Computed values

MACE-MPA-0+D3(BJ) (machine-learned potential) predicts that a 2D slab of ZrSnS4 (P2/m) (layer count 3) has a cleavage energy E_cl of 0.45 J m⁻².
rVV10 gives Si-site Al (AlSi) in ordered Ge0.9Si0.1 (R3m) (substitution level 1/4) a calculated E_gap (HOMO-LUMO) of 0.000 eV.
r2SCAN+rVV10 gives a neutral vacant Si site (VSi) (next to 6 Ni and 2 Si) in ordered NiGe0.25Si0.75 (Pm) (32-atom supercell) a DOS near E_F (about ±0.4 eV) of 0.303 states/eV per atom.
r2SCAN+rVV10 predicts that Na2CaV4O12 (P4/nbm) has a calculated E_gap of 3.13 eV. As measured, it has an optical gap of 2.92 eV (at an unstated temperature, on a polycrystal).
PBEsol predicts that a (10-10)-oriented wurtzite CuCl surface (slab thickness = 12.9 Å) has a calculated E_gap of 1.12 eV. Experiment gives bulk CuCl (F-43m) a band gap of 3.4 eV.
PBEsol predicts that As-site Ge (GeAs) in ordered GaAs0.25P0.75 (P-43m) (substitution level 1/4) has a substitution energy E_sub of 1.28 eV.
PBE gives ordered LiBr0.25Cl0.75 (Pm-3m) an elastic Debye temperature θ_D of 353.5 K.
rVV10 gives HfTiGe2Te8 (Cm) an atomic volume of 30.1 Å³/atom.
PBE+D4 gives a neutral vacant Ga site (VGa) (next to 1 Ga and 3 Se) in InGa3Se2S2 (P3m1) (32-atom supercell) (remark: doubtful: the moment doesn't fit the electron count, so bands are partly filled on this k-mesh) a cell spin magnetic moment of 0.778 Bohr magnetons and a largest single-site spin moment (m_max) of 0.273 Bohr magnetons.
r2SCAN gives HfZrTiN3 (Imm2) a lattice parameter a of 3.160 Å, a b of 4.466 Å, a c-axis lattice parameter of 9.474 Å, a mass per unit volume of 8.933 g/cm³, an average distance from each atom to its closest neighbor of 2.205 Å and a minimum nearest-neighbour distance of 2.190 Å.
PBE gives rock-salt HfN (Fm-3m) a lattice parameter a of 4.549 Å, a mass per unit volume of 13.58 g/cm³, an average distance from each atom to its closest neighbor of 2.274 Å and a minimum nearest-neighbour distance of 2.274 Å. In experiments on it, a = 4.52 Å (fcc) and the density is 13.8 g/cm³ (cubic, 298 K).
LDA predicts that a (1 1 0)-oriented In3PAs2 surface (C2221) (slab thickness = 17.1 Å) has an ionization potential of 4.96 eV.
PET-OMat-S (machine-learned potential) gives WP (I41md) an atomic volume of 14.7 Å³/atom. In the lab, WP (Pnma) shows a volume of 14.39 Å³/atom (diffraction).
r2SCAN gives the neutral C self-interstitial (C_i) in Si4C3Ge (Amm2) (48-atom supercell) a DOS near E_F (about ±0.4 eV) of 0.037 states/eV per atom.
PBE+D3(BJ) gives a 2D slab of bismuthinite (Bi2S3) (1 monolayer) an electron affinity of 4.36 eV.
PBEsol gives BaTaO3 (Pm-3m) a lattice parameter a of 4.070 Å, a mass per unit volume of 9.020 g/cm³, an average distance from each atom to its closest neighbor of 2.204 Å and an average nearest-neighbor distance around Ta (CN = 6) of 2.035 Å.